compound, symmetry, case, observed, theory, remark, result
ErTl7, #225, -, -, r2SCAN+rVV10, -, bulk modulus B 48 GPa
MnVO4, Imma, start: r²SCAN, -, DFT (r2SCAN), -, band gap of the r2SCAN starting point for G0W0 1.14 eV
Li5GaGe2O8, #4, -, -, r2SCAN, -, net magnetic moment μ 0.00 μB/atom
K4ZrTe4, P42/nmc, -, -, r2SCAN+rVV10, -, net magnetic moment μ 0.00 μB/atom
InGa2As3(0 1 0) surface, #9, -, -, r2SCAN, -, surface energy γ 0.65 J/m^2
AuSi, Imma, (015) surface, -, r2SCAN, perhaps lowered by a distortion, surface energy γ 0.31 J/m^2
PbTi2SnO6, #38, -, -, r2SCAN, -, enthalpy of formation -2.51 eV atom⁻¹
Sc2Ge3O9, P63/mcm, -, -, r2SCAN, -, shear modulus G 36 GPa; Young's modulus 100 GPa
Fe2Co2Al, R-3m, (01-15) surface, -, r2SCAN, "on (01−15), next to Co and Fe", "EFS(H2O dissociation, adjacent fragments, r²SCAN) -1.56 eV"
Cu5Au6, #71, -, -, r2SCAN, -, bulk modulus B 141 GPa
SrPm4S5(10-17) surface, #166, -, -, r2SCAN, -, E_vac − EF 2.65 eV
c-indium oxide, -, Cl_O, -, a hydrogen-like model (on r2SCAN's band mass), a hydrogen-like estimate, "EC − ED (HSE06) 0.03 eV; HSE06 trap depth of the deepest defect level, relative to the nearest band edge 0.03 eV"
tetraarsenic tetraselenide(1 0 0) surface, #14, -, -, r2SCAN+rVV10, -, surface energy γ 0.19 J/m^2
α-strontium phosphate, #166, -, "bulk modulus 89.5 GPa (powder, room-temperature synchrotron XRD in multianvil press to 20 GPa)", r2SCAN+rVV10, -, bulk modulus B 103 GPa
SrGa3Ge, #107, -, -, r2SCAN+rVV10, -, enthalpy of formation -0.42 eV atom⁻¹
Hf3CuO(0 1 0) surface, #63, -, -, RPBE, -, energy of nitrogen adsorption with the revised Perdew–Burke–Ernzerhof (RPBE) functional -2.96 eV